First-principles data

MACE-MPA-0 (machine-learned potential) predicts that Cs2MnTe2 [Ibam] (-1.5% uniaxial strain along [010]) has a mean atomic volume of 44.4 Å³/atom. Experiment gives unstrained Cs2MnTe2 (Ibam) a volume of 43.20 Å³/atom (diffraction). PW91 predicts that Fe2CoMnNi4 [Pmmm] has a DOS within ~0.2 eV of EF of 0.806 states/eV per atom, a spin polarisation near the Fermi level of -41.10 % and a highest spin magnetic moment among all atomic sites of 3.144 μ_B. MACE-MPA-0 (machine-learned potential) predicts that bismuth indium gallium oxide (BiIn2GaO6) [R3] has an incompressibility of 131 GPa. SevenNet-l3i5 (machine-learned potential) predicts that titanium vanadium nitride (TiVN2) [Pmm2] has a G_VRH of 138.0 GPa, an aggregate Young's modulus Y (VRH) of 356.2 GPa, a Poisson's ratio νH in the Hill approximation of 0.290, a polycrystalline longitudinal elastic wave velocity vl of 9.052 km/s, a speed of sound (shear waves, polycrystal) of 4.919 km/s and a Debye characteristic temperature from elastic data of 778.8 K. PBEsol gives smithsonite (zinc carbonate) (+0.75% equibiaxial strain in (0001)) an out-of-plane strain ε⊥ for the (0001) orientation of -0.780 %. PBEsol predicts that VSi3C4 [P3m1] has a DOS within ~0.2 eV of EF of 0.286 states/eV per atom, a spin polarisation near the Fermi level of -24.77 % and a highest spin magnetic moment among all atomic sites of 0.398 μ_B. PBEsol gives rock-salt PbTe [Fm-3m] (at 1.5 GPa) a birefringence (ne − no) of 0.000. r2SCAN gives hafnium zirconium titanium oxide (HfZrTi2O8) [C2/m] a minimum distance from Hf to its nearest neighbors of 2.053 Å and a maximum distance from Hf to its first-shell neighbors of 2.090 Å. PBE predicts that LaRu3Si2 [P6/mmm] (at 8 GPa) has a ΔV/V of -4.165 %. SevenNet-0 (machine-learned potential) gives ZnNiNI [R3m] an E_f of 0.31 eV/atom. TASK predicts that antiperovskite Na3OCl (-2% equibiaxial strain in (111)) has an electron effective mass of 0.46 m_e. r2SCAN predicts that ThCr2Si2-type Pd2SrSb2 [I4/mmm] has a DOS within ~0.2 eV of EF of 0.356 states/eV per atom. PBE predicts that indium scandium aluminum nitride (In2ScAlN4) [Cm] (uniaxial strain ∥ [100]: -1%) has an electron effective mass of 0.19 m_e. PBEsol predicts that MgZnSSe [P3m1] (+1.5% biaxial strain in the (0001) plane) has an electron effective mass of 0.16 m_e. GFN1-xTB (tight binding) predicts that molybdenum niobium selenide (MoNbSe4) [P-6m2] (biaxially strained by +1.6% in the (0001) plane, cell otherwise fixed) has a DOS within ~0.2 eV of EF of 0.830 states/eV per atom, a ΔE vs. the undeformed cell of 4.396 meV atom⁻¹ and an average of the two in-plane principal stresses (tension taken as positive) of 2.133 GPa. PBEsol predicts that W2Si3Ge [Amm2] (+1.6% equibiaxial strain in (001)) has a mean atomic volume of 14.2 Å³/atom. PBE predicts that Fe3Ni2 [P4/mmm] (+1.5% biaxial strain in the (100) plane, other dimensions held) has a magnetic moment per atom of 1.83 μB per atom. When unstrained Fe0.6Ni0.4 (alloy, Fm-3m) is measured, the saturation moment per atom is 1.673 μB (5 K, SQUID magnetometry). PET-MAD-S 1.6 (machine-learned potential) predicts that PtZrS2Te2 [Cm] has a lowest Γ-point phonon frequency excluding acoustic modes (imaginary reported as negative) of 53.44 cm^-1. PBE gives Ag2ClBr [Imma] (+3.6% biaxial strain in the (001) plane) a mean atomic volume of 24.1 Å³/atom. PET-OMat-S (machine-learned potential) predicts that NaMnSb [P4/nmm] (remark: not the ground state) has a mean atomic volume of 25.6 Å³/atom. LDA gives B19 WIr [Pmma] (remark: doubtful: the k-mesh, or the interpolation on it, may be too coarse) a DOS within ~0.2 eV of EF of 0.587 states/eV per atom and an average band velocity magnitude at EF of 5.763 10⁵ m/s. PBE predicts that AlGa3P3As [Amm2] has a mean atomic volume of 21.5 Å³/atom. PET-OMat-S (machine-learned potential) gives manganese nickel titanium oxide (MnNiTi2O6) [R3] a mean atomic volume of 10.8 Å³/atom. PBEsol predicts that calcium cadmium antimonide (CaCd2Sb2) [P-3m1] has an E_f of -0.45 eV/atom. PBE gives NaBiHf2O6 [P4mm] a calculated VBM–CBM gap of 2.76 eV. LDA predicts that N-phase sodium niobate has an E_f of -2.83 eV/atom. Measurements on NaNbO3 (Pbcm) find a formation enthalpy of -2.7277 eV/atom (298 K). PBEsol predicts that murashkoite (iron monophosphide) has a DOS within ~0.2 eV of EF of 0.285 states/eV per atom and a highest spin magnetic moment among all atomic sites of 0.580 μ_B. Measurements on it find an ordered moment of 0.41 μB (MnP type, for Fe, double helix). LDA (VWN) predicts that Sn2S3Se [P2/m] (remark: doubtful: it includes the strain energy of another functional's geometry) has an energy per atom referenced to the P21/m atomic arrangement of 1.119 meV atom⁻¹. PBE gives a nanosheet of NbWS2Te2 (remark: doubtful) an electron work function of 4.67 eV. PBEsol gives zirconium manganese carbide (ZrMnC) [I-4m2] a DOS within ~0.2 eV of EF of 0.823 states/eV per atom, a spin polarisation near the Fermi level of 9.12 % and a highest spin magnetic moment among all atomic sites of 2.064 μ_B. PET-OMat-S (machine-learned potential) gives intermetallic GdScIr4 [F-43m] (remark: without LO-TO splitting) a highest-frequency Γ mode without LO–TO splitting of 227 cm^-1. PET-OMAD-S (machine-learned potential) gives Sn2Si4C3Ge3 [P3m1] a C44 of 45.31 GPa, a Poisson's ratio νH in the Hill approximation of 0.271, a Vickers hardness HV from an empirical formula of 8.287 GPa, a polycrystalline longitudinal elastic wave velocity vl of 6.019 km/s, a speed of sound (shear waves, polycrystal) of 3.373 km/s and a Debye characteristic temperature from elastic data of 432.0 K.